Computed values

PBE run on Cs2Ni3Se4 (space group Fmmm, No. 69) finished: a-axis length = 6.259 angstrom, lattice parameter b = 10.67 angstrom, unit-cell parameter c = 15.36 angstrom
vdW-DF-cx run on w-AlN(11-20) surface, 4.7 Å film (remark: doubtful: it includes the strain energy of another functional's geometry) finished: specific surface energy = 2.85 J/m2
rSCAN run on GaAlN2(11-20) surface (space group R3m, No. 160), 6.3 Å film finished: E_vac − E_VBM = 6.04 eV
PBE run on body-centered cubic W, V_W^0 center, 32-atom cell, from the pure elements (remark: doubtful: it includes the strain energy of another functional's geometry) finished: formation enthalpy = 3.29 eV [experiment: W (Im-3m): vacancy formation energy 3.7 eV (quenched-in residual resistivity)]
r2SCAN+D3(BJ) run on 1T-HfS2 finished: ΔE_f = -1.90 eV atom⁻¹
r2SCAN+D3(BJ) run on InGaNAs(11-20) surface (space group P3m1, No. 156), 5.4 Å film (remark: doubtful: it includes the strain energy of another functional's geometry) finished: specific surface energy = 0.31 J/m2
r²SCAN run on TiVO4 (space group P-421m) finished: total magnetic moment per atom = 0.17 μB per atom
rev-vdW-DF2 run on BAs (space group P63/mmc, No. 194), 2D form, 4 layers finished: cleaving energy = 0.33 J/m2
PBE run on Cs2PdC2(11-20) surface (space group P-3m1, No. 164), 11.5 Å film finished: specific surface energy = 0.22 J/m2
HSE06@PBE run on wurtzite CdS (space group P63mc), (11-20) surface, 6.3 Å film finished: electron affinity = 3.90 eV [experiment: CdS (P63mc): electron affinity 4.8 eV (single crystal, photoemission)]
optB88-vdW run on SnSi2Ge3 (space group P3m1, No. 156) finished: mean density of states in a window of roughly ±0.4 eV centred on E_F = 0.071 states/eV per atom
PBEsol run on carobbiite (KF), (001) facet, 13.5 Å film finished: specific surface energy = 0.19 J/m2
PBEsol run on CdSnP2(11-20) surface (space group P3m1, No. 156), 8.3 Å film finished: specific surface energy = 0.49 J/m2
PBE run on MgZnO2 (space group R-3m, No. 166), V_Mg^0 center, 28-atom cell finished: computed largest eigenvalue gap in the neighborhood of the Fermi level = 2.844 eV, computed occupied-unoccupied gap = 0.000 eV [experiment: MgZnO2 (alloy, P63mc): band gap 4.5 eV (film)]
PBE run on GaAl (space group Pm, No. 6), V_Ga^0 center (next to 5 Al and 7 Ga), 32-atom cell finished: mean density of states in a window of roughly ±0.4 eV centred on E_F = 0.367 states/eV per atom
PBE run on TiSiC2 (space group P63mc), (11-20) surface, 8.1 Å film finished: E_vac − E_VBM = 4.23 eV
PBEsol run on Ca, slab cut parallel to the (110) plane, about 10 Å thick finished: work function φ = 2.87 eV
LDA run on W4S5Se3 (space group Cm), sheet, 2 layers (remark: doubtful) finished: E_vac − E_VBM = 4.84 eV
r²SCAN run on MoN(11-20) surface (space group P63/mmc, No. 194), 7.1 Å film finished: mean density of states in a window of roughly ±0.2 eV centred on E_F = 0.561 states/eV per atom
PBEsol run on InN, slab cut parallel to the (110) plane, about 11 Å thick, with Al for the outermost In finished: E_vac − E_VBM = 5.31 eV
PBE run on Co2GaAl (space group P4/mmm, No. 123) finished: mean density of states in a window of roughly ±0.2 eV centred on E_F = 0.530 states/eV per atom, mean Fermi speed = 2.517 10⁵ m/s
optB88-vdW run on α-SnSe, 2D form, 3 layers (remark: doubtful) finished: hole effective mass (harmonic mean over directions) = 0.325 m₀
optB86b-vdW run on AlZr(11-20) surface (space group P-6m2, No. 187), 9.2 Å film finished: mean density of states in a window of roughly ±0.2 eV centred on E_F = 0.808 states/eV per atom
PET-OMat-S (machine-learned potential) run on Sc2Ge2Se5 (space group P-3m1, No. 164) (remark: doubtful: it includes the strain energy of another functional's geometry) finished: ΔE_f = -0.98 eV atom⁻¹